First-principles data

| compound | space group | case | functional | remark | result | experiment |
|---|---|---|---|---|---|---|
| Ir$_{2}$BaO$_{6}$ | P$\bar{3}$1m | neutral O interstitial (O$_\text{i}$), calculated in a cell of 27 atoms | r2SCAN meta-GGA | - | greatest distance moved by any host atom 0.881 Å | - |
| Ti$_{2}$HfSb(001) | Cmcm | 7.8 Å thick | PET-MAD-S 1.6 (machine-learned potential) | - | surface formation energy 1.9 J m⁻² | - |
| CuTi$_{3}$ | P4/mmm | neutral Ti vacancy (V$_\text{Ti}$) (next to 12 Ti), calculated in a cell of 32 atoms | DFT (PBEsol) | doubtful: the average over energy may be far from the value at the Fermi level itself, and can even change the other way | density of states within about 0.4 eV of the Fermi energy 1.126 states/eV per atom | - |
| Pd$_{2}$La$_{2}$Ca(101) | P4/mbm | 12.7 Å thick | HSE06 hybrid DFT | - | computed band-gap energy 0.0 eV | - |
| Mo$_{5}$V$_{3}$N$_{8}$ | P$\bar{3}$m1 | O on the N site (O$_\text{N}$) (next to 3 Mo and 3 V), 1 out of 16 | HSE06 hybrid DFT | - | substitutional energy -1.8 eV | - |
| PtCoSr$_{2}$O$_{6}$ | - | (100)-cut slab, ≈8 Å thick, O → S substitution at the outermost O sites | r2SCAN meta-GGA | - | computed band-gap energy 0.0 eV | - |
| GaLiRb$_{2}$F$_{6}$ | R$\bar{3}$m | - | r2SCAN meta-GGA | - | a-axis length 5.838 Å; unit cell dimension c 28.39 Å | a = 5.863 Å (single crystal, single-crystal X-ray diffraction) |
| Mo$_{5}$TiGe$_{2}$ | P$\bar{4}$m2 | neutral Mo vacancy (V$_\text{Mo}$) (next to 4 Ge, 8 Mo and 2 Ti), vs. pure elements, 32 atoms/cell | DFT (PBEsol) | - | formation enthalpy 2.8 eV | - |
| Pt$_{2}$Sc$_{3}$Mg | Pmc2$_{1}$ | Zr on the Sc site (Zr$_\text{Sc}$) (site 1 of 3), 1 out of 12 | HSE06 hybrid DFT | - | substitutional energy 0.3 eV | - |
| SrLaCo | Cmcm | (001) surface, 3.9 Å film | r2SCAN meta-GGA | - | average nearest-neighbor distance 2.512 Å; separation of the film's two opposite outermost atomic planes 3.494 Å; smallest interatomic separation 2.150 Å | - |
| La5Ir2O12 | C2/m | neutral La vacancy (site 3 of 3), 38-atom cell | r2SCAN meta-GGA | - | density of states within about 0.4 eV of the Fermi energy 0.440 states/eV per atom | - |
| Au3Sn2Bi2 | C2/m | - | HISS | - | density of states within about 0.2 eV of the Fermi energy 0.321 states/eV per atom | - |
| AlGa$_{6}$Sb$_{7}$ | P1 | Si on the Ga site (Si$_\text{Ga}$) (site 5 of 6), 1 out of 12 | HSE06 hybrid DFT | - | computed widest band gap in the vicinity of the Fermi level 0.752 eV; computed HOMO-LUMO energy gap ΔE$_{HL}$ 0.000 eV | - |
| In$_{2}$CaBa$_{2}$Sb$_{4}$(010) | C2/m | 10.2 Å thick | HSE06 hybrid DFT | - | WF 3.8 eV | - |
| BaS$_{3}$ | P2$_{1}$2$_{1}$2 | Ca on the Ba site (Ca$_\text{Ba}$) (10-fold site), 1 out of 8 | HSE06 hybrid DFT | - | computed widest band gap in the vicinity of the Fermi level 2.111 eV; computed HOMO-LUMO energy gap ΔE$_{HL}$ 2.111 eV | BaS3 (P-421m): band gap = 2.51 eV (nanostructure, diffuse reflectance) |
| ZnMgSr(001) | P4/nmm | 8.0 Å thick | DFT (PBEsol) | doubtful | density of states within about 0.2 eV of the Fermi energy 0.769 states/eV per atom | - |
| Sc$_{6}$SiSe$_{3}$S$_{2}$(010) | C2/m | 11.2 Å thick | HSEsol | - | computed band-gap energy 0.0 eV | - |
| rock salt CdS | Fm$\bar{3}$m | - | evGW0@PBEsol | doubtful | computed widest band gap in the vicinity of the Fermi level 0.752 eV; computed HOMO-LUMO energy gap ΔE$_{HL}$ 0.752 eV | CdS (phase not stated): band gap = 2.4 eV (bulk crystal) |
| Al$_{4}$PbBaO$_{8}$ | Pm | - | r2SCAN meta-GGA | - | average nearest-neighbor distance around Ba (CN = 8) 2.878 Å; average nearest-neighbor distance around Pb (CN = 8) 2.880 Å | - |
| AgFeKF$_{6}$(100) | C2 | 11.8 Å thick | PET-OMat-S (machine-learned potential) | - | surface formation energy 0.3 J m⁻² | - |
| GaCdZnLiSe$_{4}$ | I$\bar{4}$ | - | DFT (PBEsol) | - | average volume per atom 24 Å³ per atom | - |
| W2CoPt | I4/mmm | (100) surface, 7.5 Å film | DFT (PBEsol) | - | WF 4.7 eV | - |
| PdScLiGe | F$\bar{4}$3m | Lu on the Sc site (Lu$_\text{Sc}$), 12.5% Lu substitution | CAM-B3LYP | doubtful: differences from other cells or methods may come from unequal k-meshes, smearings or other settings | computed widest band gap in the vicinity of the Fermi level 2.854 eV; computed HOMO-LUMO energy gap ΔE$_{HL}$ 2.854 eV | - |
| In$_{6}$Ti$_{5}$Hf(001) | Immm | 19.0 Å thick | MVS | - | WF 4.2 eV | - |
| HgCaBr$_{2}$ | R$\bar{3}$m | - | DFT (PBEsol) | - | effective mass of electrons 0.60 mₑ | - |
| ScZrRuIn | P4mm | (110) surface, 4.5 Å film | r2SCAN meta-GGA | - | average nearest-neighbor distance 2.744 Å; separation of the film's two opposite outermost atomic planes 2.369 Å; smallest interatomic separation 2.572 Å | - |
| Ni$_{2}$Fe$_{3}$Mn$_{2}$(100) | C2/m | 9.9 Å thick | DFT (PBEsol) | not the ground state; doubtful | average nearest-neighbor distance 2.390 Å; separation of the film's two opposite outermost atomic planes 9.080 Å; smallest interatomic separation 2.360 Å | - |
| Pd$_{2}$Ti(001) | I4/mmm | 17.2 Å thick | BEEF-vdW | doubtful: it includes the strain energy of another functional's geometry | surface formation energy 1.5 J m⁻² | - |
| CuPd$_{3}$Pt$_{2}$ | P4/mmm | - | r2SCAN+rVV10 | - | density of states within about 0.4 eV of the Fermi energy 1.270 states/eV per atom | - |
| Sc6PdSi2 | P31m | Bi substituting for Si, 1 in 6 | r2SCAN+SOC | doubtful: it includes the strain energy of another functional's geometry | substitutional energy 0.0 eV | - |
| CuY$_{4}$SeS$_{2}$ | P2/m | Te on the Se site (Te$_\text{Se}$), 1 out of 4 | DFT (PBEsol) | - | substitutional energy 1.3 eV | - |
| EuC$_{2}$(100) | I4/mmm | 3.8 Å thick | HISS | - | net magnetic moment μ 2.3 μ_B/atom | - |